First-principles data

* Ti2CoNiGe2 (Pmc21): PET-OMat-S (machine-learned potential) ΔHf -0.6 eV atom⁻¹
* La5OsSe4 (I4/m): r²SCAN ΔHf -1.8 eV atom⁻¹
* Mn4P2O9 (Pnma): r²SCAN+rVV10 net spin moment 1.3 Bohr magnetons per atom
* V5S4 (I4/m), under biaxial strain of +1.2% in the (100) plane: r²SCAN calculated Eg 0.0 eV
* double perovskite LiLa2TaO6: vdW-DF-C09 (remark: doubtful: it includes the strain energy of another functional's geometry) ΔHf -3.4 eV atom⁻¹
* YScTi2V2Ir4 (C222), under biaxial strain of -4.5% in the (001) plane: HSE06 calculated Eg 0.0 eV
* Nb8Ru (I4/mmm), under uniaxial strain of -0.5% in the [100] direction: PBEsol DOS within ~0.2 eV of EF 0.921 states/eV per atom, strain energy per atom 0.277 meV atom⁻¹, uniaxial stress (tension positive) -1.083 GPa
* FePt4PdAs (P4/mmm): SevenNet-0 (machine-learned potential) average volume per atom 16 A^3/atom
* InBr (indium(I) bromide) (Cmcm), under biaxial strain of -4.5% in the (010) plane, other dimensions fixed: AM05 calculated minimum direct band gap 0.930 eV; vs experiment: unstrained InBr (Cmcm): smallest direct gap = 2.33 eV (2 K, polarised reflection)
* ordered Hg0.5Zn0.5S0.25Te0.75 (R3m): Stillinger-Weber (force field) C44 17.77 GPa, Poisson's ratio (Voigt–Reuss–Hill average) 0.357, polycrystalline longitudinal sound velocity 3.258 km s⁻¹, vt (polycrystal) 1.537 km s⁻¹, elastic Debye temperature θD 169.1 K
* La2NiAlO6 (R-3), spins alternating (10-10) planes: PBEsol maximum atom-resolved spin moment 0.727 μ_B, energy with respect to the ferromagnetically initialized state -27.88 meV per Ni atom
* Au2Sn3Pb (P-4m2): r²SCAN density ρ 10.17 g/cm3, ⟨dNN⟩ 2.918 Å